{"compound": "corundum-type indium oxide", "space_group": "R3̄c, #167", "system": "(0001) surface, 7.3 Å film", "method": "LAK", "computed band gap [eV]": 2.24, "lab value": "bulk In2O3 (corundum (α), R-3c): optical gap 3.7 eV"}
{"compound": "AlBAs₂", "system": "(11-20) film, about 9 Å thick ({110} on the underlying cubic axes)", "method": "HSE", "computed Eg^dir [eV]": 1.519}
{"compound": "HfZrGe₂O₈", "space_group": "C2, #5", "system": "Sb-for-Ge substitution (site 2 of 2), 1 in 4", "method": "r²SCAN", "computed maximum gap around the Fermi energy [eV]": 2.453, "computed ε(lowest unoccupied) − ε(highest occupied) [eV]": 0.321}
{"compound": "galena (lead sulfide)", "method": "rSCAN", "atomic volume [Å^3/atom]": 26.4, "lab value": "volume 25.98 Å³/atom (200 K, diffraction)"}
{"compound": "TaVO₅", "space_group": "P2₁/m, #11", "system": "(010) surface, 9.3 Å film", "method": "r²SCAN", "electron affinity χ [eV]": 5.21}
{"compound": "Ni4As3Bi", "space_group": "Imm2", "system": "(100) surface, 3.7 Å film", "method": "LDA", "remark": "doubtful: it includes the strain energy of another functional's geometry", "specific surface energy [J m-2]": 0.88}
{"compound": "TiVSi₄", "space_group": "P2/c, #13", "system": "(001) surface, 6.1 Å film", "method": "revPBE", "electron work function [eV]": 4.06}
{"compound": "MnPdTe₂", "space_group": "P3̄m1, #164", "method": "PW91", "density of states within about 0.2 eV of the Fermi energy [states/eV per atom]": 0.470, "electron spin polarization in an energy window around EF [%]": 25.72, "maximum local spin moment [μ_B]": 3.808}
{"compound": "Co₃Ni₃Cd₂N₂", "space_group": "Pmmm, #47", "method": "HSE", "maximum local spin moment [μ_B]": 1.656}
{"compound": "monoclinic copper germanium sulfide", "system": "(010) surface, 5.6 Å film", "method": "PW91", "computed band gap [eV]": 0.00, "lab value": "bulk Cu2GeS3 (Cc): band gap 1.59 eV (exciton photoluminescence)"}
{"compound": "BN (boron nitride)", "system": "Ge-for-N substitution in a sheet, 1 in 16", "method": "HSEsol", "E_vac − E_VBM [eV]": 5.98}
{"compound": "In2AlP3", "space_group": "P3m1", "system": "neutral Ar interstitial, 24-atom cell", "method": "HSE06@PBE", "computed maximum gap around the Fermi energy [eV]": 0.687, "computed ε(lowest unoccupied) − ε(highest occupied) [eV]": 0.687}
{"compound": "K₂BiPb₃", "space_group": "R3̄m, #166", "method": "LDA", "remark": "doubtful: it includes the strain energy of another functional's geometry", "enthalpy of formation [eV per atom]": -0.27}
{"compound": "HfZrTi₆Si₈", "space_group": "Cmmm, #65", "method": "GGA-PBE", "density of states within about 0.4 eV of the Fermi energy [states/eV per atom]": 0.574}
{"compound": "L10 NiZn", "space_group": "P4/mmm, #123", "system": "(110) surface, 5.8 Å film", "method": "GGA-PBE", "average nearest-neighbour interatomic distance [Å]": 2.474, "extent of the slab's atomic coordinates along the surface normal [Å]": 4.010, "smallest interatomic separation [Å]": 2.418}
{"compound": "L11 PtCu", "method": "BLYP", "density of states within about 0.2 eV of the Fermi energy [states/eV per atom]": 0.394, "average vF [10⁵ m/s]": 8.007}